At the GGA-PBEsol level, CuPt-ordered In2AsSb shows a D(E) averaged from about 0.2 eV below to about 0.2 eV above E_F of 0.041 states/eV per atom.

At the GGA-PBEsol level, Cd3SnSeTe3 in Amm2, orthorhombic shows a D(E) averaged from about 0.2 eV below to about 0.2 eV above E_F of 0.130 states/eV per atom.

According to optB88-vdW, NbHfMgC in P2/m, monoclinic has a D(E) averaged from about 0.2 eV below to about 0.2 eV above E_F of 0.671 states/eV per atom.

According to PBEsol+SOC, InCu3 in Fm-3m, cubic has a D(E) averaged from about 0.2 eV below to about 0.2 eV above E_F of 0.269 states/eV per atom and an average v_F of 12.27 10⁵ m/s.

According to r²SCAN+SOC, Al5CoRh4 in P4/mmm, tetragonal has a D(E) averaged from about 0.2 eV below to about 0.2 eV above E_F of 0.223 states/eV per atom, a highest spin magnetic moment among all atomic sites of 0.709 μ_B and a maximum absolute m_orb over all atomic sites of 0.021 μ_B.

According to GGA-PBEsol, CaFeIrGe2 in I-4m2 has a D(E) averaged from about 0.2 eV below to about 0.2 eV above E_F of 0.708 states/eV per atom, a degree of spin polarisation around E_F of -53.03 % and a highest spin magnetic moment among all atomic sites of 0.896 μ_B.

At the WC level, Pd2MgSrSi2 in P-3m1, trigonal shows a D(E) averaged from about 0.2 eV below to about 0.2 eV above E_F of 0.417 states/eV per atom.

According to r²SCAN, IrCrHf2 in P4/mmm, tetragonal has a D(E) averaged from about 0.2 eV below to about 0.2 eV above E_F of 0.548 states/eV per atom, an average v_F of 3.700 10⁵ m/s, a degree of spin polarisation around E_F of -55.19 %, an isotropic shear modulus μ (Hill approximation) of 69.94 GPa, a Hill-averaged Young's modulus of 185.1 GPa and a C11 of 226.6 GPa.

According to GGA-PBEsol, CrMoV2N4 in P-6m2, hexagonal has a D(E) averaged from about 0.2 eV below to about 0.2 eV above E_F of 0.481 states/eV per atom, an isotropic shear modulus μ (Hill approximation) of 252.2 GPa, a Hill-averaged Young's modulus of 614.5 GPa, a C11 of 646.8 GPa, a C12 of 176.4 GPa and a C13 of 201.7 GPa.

At the rSCAN level, ZrWS4 in Cmm2, orthorhombic shows a D(E) averaged from about 0.2 eV below to about 0.2 eV above E_F of 0.482 states/eV per atom.

According to GFN1-xTB (tight binding), CGeSi3 in C2/m, monoclinic (under 4 GPa pressure) has a D(E) averaged from about 0.2 eV below to about 0.2 eV above E_F of 0.105 states/eV per atom.

According to GGA-PBEsol, Ni3Co3FeMn in P4mm, tetragonal (under biaxial strain of +3.6% in the (001) plane) has a D(E) averaged from about 0.2 eV below to about 0.2 eV above E_F of 1.157 states/eV per atom, a degree of spin polarisation around E_F of -7.93 %, a highest spin magnetic moment among all atomic sites of 2.734 μ_B, an energy relative to the unstrained structure of 18.53 meV atom⁻¹ and a mean in-plane normal stress in the tension-positive convention of 7.308 GPa.

According to LDA, MgGa2Te4 in I422 (at 4 GPa) has a D(E) averaged from about 0.2 eV below to about 0.2 eV above E_F of 0.108 states/eV per atom.

According to MS2, Pt6Ti2B in Fm-3m, cubic has a D(E) averaged from about 0.2 eV below to about 0.2 eV above E_F of 1.139 states/eV per atom, a degree of spin polarisation around E_F of 70.49 % and a highest spin magnetic moment among all atomic sites of 0.767 μ_B.

As measured, NiCo (alloy, Fm-3m) has an ordered moment of 1.8 μB (for Co, neutron diffuse scattering). According to HSE, NiCo in C2/m, monoclinic has a D(E) averaged from about 0.2 eV below to about 0.2 eV above E_F of 0.421 states/eV per atom, a degree of spin polarisation around E_F of -48.94 % and a highest spin magnetic moment among all atomic sites of 2.173 μ_B.

According to HSE12s, InGa3N2As2 in Cmm2 has a D(E) averaged from about 0.2 eV below to about 0.2 eV above E_F of 0.101 states/eV per atom.

In experiments on unstrained LaMnGe (P4/nmm), the ordered moment is 2.41 μB (for Mn, 280 K, neutron powder diffraction). At the r²SCAN level, LaMnGe in P4/nmm (+2% uniaxial strain along [001], other dimensions held) (remark: doubtful: it relaxed to a cell whose proportions differ from the given one's by over 8%) shows a D(E) averaged from about 0.2 eV below to about 0.2 eV above E_F of 0.497 states/eV per atom, a degree of spin polarisation around E_F of -62.25 %, a highest spin magnetic moment among all atomic sites of 4.089 μ_B, an orbital magnetic moment of the most magnetic element of 0.006 μ_B, an energy relative to the unstrained structure of 2.104 meV atom⁻¹ and a uniaxial normal stress (compression negative) of 1.403 GPa.

At the r²SCAN level, Cu3PbO2Se2 in Fmm2, orthorhombic shows a D(E) averaged from about 0.2 eV below to about 0.2 eV above E_F of 0.301 states/eV per atom.

According to GGA-PBEsol, CoNiSn in P-62m has a D(E) averaged from about 0.2 eV below to about 0.2 eV above E_F of 1.064 states/eV per atom.

At the WC level, AlPdMg2 in P4/mmm, tetragonal (-3.6% uniaxial strain parallel to [100]) shows a D(E) averaged from about 0.2 eV below to about 0.2 eV above E_F of 0.335 states/eV per atom and an average v_F of 9.248 10⁵ m/s.

According to GGA-PBEsol, RhKF6 in R-3, rhombohedral has a D(E) averaged from about 0.2 eV below to about 0.2 eV above E_F of 0.829 states/eV per atom, a degree of spin polarisation around E_F of -99.98 % and a highest spin magnetic moment among all atomic sites of 1.161 μ_B.

At the optB88-vdW level, CuY3Se6 in P-1, triclinic (+2% uniaxial strain parallel to [001]) shows a D(E) averaged from about 0.2 eV below to about 0.2 eV above E_F of 0.295 states/eV per atom.

According to HSE, NiAs-type NbS in P63/mmc has a D(E) averaged from about 0.2 eV below to about 0.2 eV above E_F of 0.512 states/eV per atom and an average v_F of 7.262 10⁵ m/s.

According to GGA-PBEsol, AlPt2Ti in P4/mmm, tetragonal has a D(E) averaged from about 0.2 eV below to about 0.2 eV above E_F of 0.671 states/eV per atom, an average v_F of 3.794 10⁵ m/s, a polycrystalline Poisson's ratio ν (Hill average) of 0.332, a longitudinal sound velocity v_l (polycrystalline) of 4.901 km s⁻¹, a polycrystalline transverse sound velocity of 2.461 km s⁻¹ and a Debye temperature from elastic constants of 336.5 K.

According to r²SCAN+rVV10, Al5Cu2NiCo2 in Cm, monoclinic (with the lattice vectors of Ru2NiCu2Al5) has a D(E) averaged from about 0.2 eV below to about 0.2 eV above E_F of 0.480 states/eV per atom.

According to LDA, AgPt5P in P4/mmm, tetragonal has a D(E) averaged from about 0.2 eV below to about 0.2 eV above E_F of 0.748 states/eV per atom.

At the MS-B86bl level, CoRu2MgC in P4/mmm, tetragonal shows a D(E) averaged from about 0.2 eV below to about 0.2 eV above E_F of 0.756 states/eV per atom.

According to r²SCAN+D3(BJ), EuGe2-type BaSi2 (under biaxial strain of +1.5% in the (11-20) plane) has a D(E) averaged from about 0.2 eV below to about 0.2 eV above E_F of 0.267 states/eV per atom and an average v_F of 5.733 10⁵ m/s.

According to HSE, Sr2TiIrO6 in C2/m (on the lattice of Sr2HfIrO6) has a D(E) averaged from about 0.2 eV below to about 0.2 eV above E_F of 0.362 states/eV per atom.

According to LDA, Al2PtRu2IrMn2 in P-4m2, tetragonal has a D(E) averaged from about 0.2 eV below to about 0.2 eV above E_F of 0.674 states/eV per atom, a degree of spin polarisation around E_F of 93.90 % and a highest spin magnetic moment among all atomic sites of 3.196 μ_B.

According to GGA-PBEsol, Ti2NbZr3Ge4 in Amm2, orthorhombic (under biaxial strain of -0.8% in the (100) plane) has a D(E) averaged from about 0.2 eV below to about 0.2 eV above E_F of 0.845 states/eV per atom, an energy relative to the unstrained structure of 1.835 meV atom⁻¹ and a mean in-plane normal stress in the tension-positive convention of -2.005 GPa.

According to GGA-PBEsol, CoAsS in Pmn21 has a D(E) averaged from about 0.2 eV below to about 0.2 eV above E_F of 0.096 states/eV per atom.